Simulation summary

We ran PBEsol on LiPtCd2 (space group Fm-3m, cubic) (on the lattice of LiPtIn2) and found that its density of states N(E) averaged over approximately E_F ± 0.2 eV is 0.325 states/eV per atom, its ⟨v_F⟩ is 10.34 10⁵ m/s, its Hill-averaged shear modulus G_H is 25.50 GPa, its Hill Young's modulus E_H is 69.55 GPa, its elastic tensor component C11 is 93.45 GPa and its elastic tensor component C12 is 80.71 GPa. When α-elemental tin (space group Fd-3m, cubic) is calculated with LDA, the density of states N(E) averaged over approximately E_F ± 0.2 eV is 0.064 states/eV per atom, the Hill-averaged shear modulus G_H is 23.26 GPa, the Hill Young's modulus E_H is 59.55 GPa, the elastic tensor component C11 is 66.95 GPa, the elastic tensor component C12 is 34.25 GPa and the elastic tensor component C44 is 29.45 GPa. Experimentally, it has a C11 of 69 GPa (inelastic neutron scattering), a C12 of 29.3 GPa (gray tin) and a C44 of 36.2 GPa (inelastic neutron scattering). Experimentally, Sn (I41/amd) has a Young's modulus of 55 GPa (polycrystal, rolled). Experimentally, Sn (tetragonal, I41/amd) has a shear modulus of 18 GPa (298 K). We ran PBEsol on Co3Pt2Cu3 (space group P4mm) and found that its density of states N(E) averaged over approximately E_F ± 0.2 eV is 0.886 states/eV per atom, its spin polarisation near the Fermi level is -55.78 % and its max. atomic spin moment m_s is 1.723 μB. When V6FePd (space group Pm-3, cubic) is calculated with PBE, the density of states N(E) averaged over approximately E_F ± 0.2 eV is 0.848 states/eV per atom.